Computed values

When the Hf 4f level in Hf₃Ge₂ (hafnium germanide) in P4/mbm (reference: hafnium, in space group 194) is calculated with r2SCAN, the binding energy with respect to EF is 14.11 eV, the XPS chemical shift is -0.09 eV, the initial-state contribution to the core-level shift is -0.13 eV and the core-level shift due to final-state effects is 0.04 eV. When hole carriers in SrGeWO₆ in P312 is calculated with HSE06 + spin-orbit coupling, the (S²σ/τ)_max at T = 300 K is 22 ×10¹⁰ W/(m K² s), the (S²σ/τ)_max at T = 600 K is 28 ×10¹⁰ W/(m K² s) and the (S²σ/τ)_max at T = 900 K is 28 ×10¹⁰ W/(m K² s). When holes in La2ZnO4 in C2/m is calculated with HSE06 + spin-orbit coupling, the 900 K Seebeck coefficient when doped to 1e+18 carriers per cubic centimeter is 836 μV/K, the 900 K Seebeck coefficient when doped to 1e+19 carriers per cubic centimeter is 638 μV/K, the 900 K Seebeck coefficient when doped to 1e+20 carriers per cubic centimeter is 440 μV/K and the 900 K Seebeck coefficient when doped to 1e+21 carriers per cubic centimeter is 243 μV/K. When FeSnSbO₆ in P4₂nm (at T = 300 K) is calculated with r²SCAN+U, the frequency at 50% cumulative lattice thermal conductivity for 100 nm grains is 114 cm-1 and the frequency at 90% cumulative lattice thermal conductivity for 100 nm grains is 257 cm-1. When electrons in CdZn3Se4 in Amm2 is calculated with r²SCAN + spin-orbit coupling, the 900 K Seebeck coefficient when doped to 1e+18 carriers per cubic centimeter is -374 μV/K, the 900 K Seebeck coefficient when doped to 1e+19 carriers per cubic centimeter is -189 μV/K and the 900 K Seebeck coefficient when doped to 1e+20 carriers per cubic centimeter is -65 μV/K. Experiment gives TeO2 (P41212) a refractive index of 2.35. Experiment gives TeO2 (alpha, tetragonal paratellurite, P41212) an electronic permittivity of 5.38 (single crystal, along c, 300 K, FT-IR reflectance). Experiment gives TeO2 (tellurite, Pbca) a size of the birefringence of 0.35 (single crystal, at 671 nm). We ran HSE06 on TeO₂ in C2/c and found that its clamped-ion dielectric permittivity ε(∞) is 4.28, its refractive index (RI) is 2.07, its birefringence is 0.384, its normal-incidence reflectivity from ε∞ is 0.121 and its electronic part of the polarisability (αel) is 5.73 Å³ per formula unit. When antiperovskite Sr₃SnO (at T = 300 K) is calculated with r²SCAN+rVV10, the median free path of the heat carriers is 11 nm, the median group speed of heat-conducting phonon modes is 2.1 km/s and the median lifetime of the phonons responsible for heat conduction is 6.3 ps. When ABW-type LiZnAsO₄·H₂O is calculated with r2SCAN, the clamped-ion dielectric permittivity ε(∞) is 2.64, the lattice contribution to the permittivity ε_latt is 4.42, the refractive index (RI) is 1.62, the birefringence is 0.036, the normal-incidence reflectivity from ε∞ is 0.057 and the electronic part of the polarisability (αel) is 9.75 Å³ per formula unit. When Zr₆Ni₁₆Ge₇ (zirconium nickel germanide) in Fm3̄m is calculated with r2SCAN, the free-carrier plasma frequency is 1.9 eV, the RMS Fermi speed is 0.20 ×10⁶ m/s, the spin-summed density of states at the Fermi energy is 0.50 per eV per atom, the electron-phonon interaction constant λel-ph is 0.24, the λtr is 0.25 and the phonon energy ħω where cumulative λtr(ω) reaches λtr/2 is 21 meV. We ran r2SCAN on RbGeIO₆ in P312 and found that its wavenumber of the most intense Raman band is 704 cm-1, its percent area of the most intense Raman band is 84, its Raman scattering efficiency of the most intense mode is 360 ×10⁻⁹ per cm per sr, its summed Raman efficiency ΣS_i (all peaks) is 440 ×10⁻⁹ per cm per sr and its Tr(ε∞)/3 is 2.87. We ran r²SCAN + spin-orbit coupling on conduction-band electrons in BaScS₂F in P4/mmm and found that its 300 K Seebeck coefficient when doped to 1e+18 carriers per cubic centimeter is -430 μV/K, its 300 K Seebeck coefficient when doped to 1e+19 carriers per cubic centimeter is -238 μV/K, its 300 K Seebeck coefficient when doped to 1e+20 carriers per cubic centimeter is -85 μV/K and its 300 K Seebeck coefficient when doped to 1e+21 carriers per cubic centimeter is -24 μV/K. When PbSb2O6-type SrSb₂O₆ in P3̄1m is calculated with r2SCAN, the conduction-band Fröhlich electron–phonon coupling constant is 2.04, the binding energy of the electron polaron is 119 meV, the electron polaron effective mass is 0.62 m_e, the Fröhlich α (holes) is 6.62 and the average longitudinal optical (LO) phonon energy is 57 meV. We ran r2SCAN on Mg₂SeS in R3̄m and found that its ν of the strongest IR band is 207 cm-1, its band strength A of the most intense IR absorption is 1366 km/mol, its combined IR intensity of all vibrational modes is 2070 km/mol and its highest infrared-active longitudinal optical mode frequency is 367 cm-1. We ran r²SCAN+rVV10 on inverse perovskite Ba₃GeO in Pnma and found that its rms vibrational amplitude of barium along a single axis at T = 0 K is 0.044 angstrom, its rms vibrational amplitude of germanium along a single axis at T = 0 K is 0.051 angstrom and its rms vibrational amplitude of oxygen along a single axis at T = 0 K is 0.069 angstrom. When holes in BaAs2P in C2/m is calculated with HSE06 + spin-orbit coupling, the 900 K Seebeck coefficient when doped to 1e+18 carriers per cubic centimeter is 443 μV/K, the 900 K Seebeck coefficient when doped to 1e+19 carriers per cubic centimeter is 430 μV/K, the 900 K Seebeck coefficient when doped to 1e+20 carriers per cubic centimeter is 244 μV/K and the 900 K Seebeck coefficient when doped to 1e+21 carriers per cubic centimeter is 104 μV/K. We ran r²SCAN + spin-orbit coupling on electrons in ZnGaAsS in R3m and found that its maximum power factor divided by relaxation time at 300 K with a Seebeck coefficient magnitude of at least 100 μV/K is 1.4 ×10¹⁰ W/(m K² s) and its maximum power factor divided by relaxation time at 600 K with a Seebeck coefficient magnitude of at least 100 μV/K is 4.0 ×10¹⁰ W/(m K² s).